Computed values

Crystal; Symmetry; Case; Method; Remark; Calculated energy band gap [eV]; measured
B2NP; Cm; (001) biaxial strain, ε = +1.5%; HSE06@PBE; -; 1.86; -
CSi3; P3m1; (0001)-plane biaxial strain: +1%, cell clamped out of plane; DFT-PBEsol; -; 0.00; -
Zr2WSnSe8; -; sheet; DFT (LDA); -; 0.00; -
ordered NbAs0.5P0.5; P1; -; DFT-HSE06; -; 0.00; -
zinc-blende CdS; -; -; GW (G0W0 from PBE); -; 1.78; band gap 2.42 eV (sphalerite, 298 K)
FeSi-type RuSi; -; -; GW (G0W0 from PBE); doubtful: the step to a band edge, which was taken from another method's bands, may not hold here; 0.32; band gap 0.26 eV (electrical transport)
MgSb2O6; P42/mnm; -1.5% biaxial strain in the (001) plane; PBE0@PBE; -; 3.62; unstrained MgSb2O6 (P42/mnm): optical gap 4.3 eV (powder, optical)
wurtzite SiC; -; (0001)-plane biaxial strain: +1%, cell clamped out of plane; PBE0@PBE; -; 3.97; unstrained SiC (2H, P63mc): band gap 3.2 eV
WNbSe4; P-6m2; -; rev-vdW-DF2; -; 0.00; -
Ge2As2Te5; P-3m1; (0001) biaxial strain, ε = -2%; HSE06@PBE; -; 0.36; -
HfSiO4; F-43m; (001)-plane biaxial strain: +2%, cell clamped out of plane; HSE06@PBE; -; 6.29; unstrained HfSiO4 (amorphous): band gap 6.0 eV
EuIn2Si2; P4mm; -; DFT-PBEsol; -; 0.00; -
LaYCuS4; I4mm; at 10 GPa; DFT-PBEsol; -; 0.00; -
GeTiO4; Cmmm; -; DFT-HSE06; -; 2.83; -
HfNI; -; sheet, -2% biaxial strain in its plane; HSEsol; -; 1.62; -
CaPbTi2O6; P4/mmm; -; GLLB-SC; -; 3.00; -
Mg2PtPb; P63/mmc; at 0.5 GPa; WC; -; 0.00; -
InGa2P2Sb; P3m1; in the unit cell of InGa2As2Sb; PBE+D3; -; 0.00; -
ordered Mg0.25Cd0.75S0.5Se0.5; Amm2; (010) biaxial strain, ε = +2.4%; DFT-HSE06; -; 2.00; -
Si5Ge7; Cm; -; HSE03; doubtful: the step to a band edge, which was taken from another method's bands, may not hold here; 0.66; -
cubic LaAlO3; Pm-3m; (001) biaxial strain, ε = +1.5%; GW (G0W0 from PBE); -; 4.48; unstrained LaAlO3 (R-3c): band gap 5.6 eV (single crystal, optical measurement)
Ti2N2O; Cc; -; DFT-HSE06; -; 2.47; -
ordered Cd0.5Zn0.5S; P3m1; -; revPBE; -; 1.35; -
Ti2Si3C5; R3m; in the unit cell of Zr2Si3C5; DFT-PBE; -; 0.78; -
ordered Na0.8Li0.2F; I4/mmm; (001)-plane biaxial strain: +2%, cell clamped out of plane; DFT-PBE; -; 5.88; -
LaLuO3; P3m1; -; rSCAN; -; 4.54; LaLuO3 (Pnma): optical gap 5.6 eV (at an unstated temperature, on a single crystal)
ZrSiC2; Cm; at 6 GPa; HSE06@PBE; -; 0.79; -
Sc2GeSb2Se7; P-3m1; (0001) biaxial strain, ε = +1.5%; rev-vdW-DF2; -; 0.41; -
ordered In0.25Ga0.75N; P-4m2; (001) biaxial strain, ε = +2.4%; GW (G0W0 from PBE); -; 1.56; In0.25Ga0.75N (alloy, wurtzite, P63mc): band gap 2.71 eV (film, spectroscopic ellipsometry)
GaAlS3; Pmn21; -; DFT-r2SCAN; -; 1.99; -
cubic CsSnCl3; Pm-3m; -; GW (G0W0 from LDA); -; 1.61; optical gap 2.83 eV (at room temperature, by diffuse reflectance, on a powder)
NaNbO3; R3c; (0001) biaxial strain, ε = +2.4%; WC; -; 2.23; unstrained NaNbO3 (orthorhombic perovskite, Pbcm): band gap 3.45 eV